Simulation summary

Formula & Space group & Case & experiment & Method & Remark & Result \\
\hline
α-PbO2-type germanium dioxide & - & +4.5% shear strain between [010] and [100] & unstrained GeO2 (rutile, P42/mnm): band gap = 4.68 eV (10 K, optical absorption) & hybrid DFT (HSE06) & - & theoretical direct band gap 3.997 eV \\
SnZnCdO$_{4}$ & Imma, orthorhombic & - & - & optB88-vdW & doubtful: it includes the strain energy of another functional's geometry & heat of formation -1.7 eV/atom \\
rock-salt HfN & Fm-3m & +1.8% shear strain between [001] and [110] & - & hybrid DFT (HSE06) & - & lowest zone-center optical phonon frequency (negative if imaginary) 504.7 cm⁻¹ \\
ZrIn$_{3}$Y$_{3}$Te$_{8}$ & R-3m, rhombohedral & - & - & DFT (PBEsol) & without LO-TO splitting & highest optical phonon frequency at Γ 193 cm⁻¹ \\
Ga$_{2}$AlCd$_{3}$Ir$_{6}$ & Cmmm, orthorhombic & - & - & DFT (PBEsol) & - & heat of formation -0.2 eV/atom \\
RhKSe$_{2}$ & R3m, rhombohedral & +1.5% biaxial strain in the (0001) plane & - & PET-OMAD-S (machine-learned potential) & without LO-TO splitting & highest optical phonon frequency at Γ 228 cm⁻¹ \\
Au$_{2}$SbAsS$_{4}$ & P1, triclinic & -3% biaxial strain in the (010) plane & - & DFT (PBEsol) & - & average volume per atom 23 Å3/atom \\
AlSiP & P3m1, trigonal & -3% biaxial strain in the (0001) plane & - & DFT (PBEsol) & - & E(ε) − E(0) 23.52 meV per atom; average in-plane stress (σ$_{xx}$ + σ$_{yy}$)/2 (tensile > 0) -6.323 GPa \\
PdNiSn4 & P4/mmm & at 2 GPa & - & vdW-DF3-opt1 & - & average volume per atom 21 Å3/atom \\
Ti2As3S & P4mm & - & - & DFT (PBEsol) & - & bulk resistivity at room temperature 45 uOhm cm \\
Ra$_{2}$NaO$_{6}$Br & Fm-3m, cubic & on the lattice of NaRa2O6I & - & DD-r2SCANH & - & theoretical direct band gap 3.709 eV \\
Mo$_{5}$La & P4/mmm, tetragonal & - & - & DFT (r2SCAN) & - & average volume per atom 18 Å3/atom \\
La$_{2}$SbAs & R-3m, rhombohedral & - & - & DFT (PBEsol) & - & heat of formation -1.4 eV/atom \\
perovskite yttrium scandate & - & - & - & BLYP & - & heat of formation -3.8 eV/atom \\
calcium stannate & R-3, rhombohedral & +2% biaxial strain in the (0001) plane & unstrained CaSnO3 (perovskite, Pnma): static permittivity = 14 (ceramic, 293 K, at 1 MHz) & DFT (PBEsol) & - & static ε$_{r}$ 12 \\
CoFeMn$_{2}$Ba$_{2}$P$_{4}$ & C222, orthorhombic & at 9 GPa & - & DFT (r2SCAN) & - & average volume per atom 17 Å3/atom \\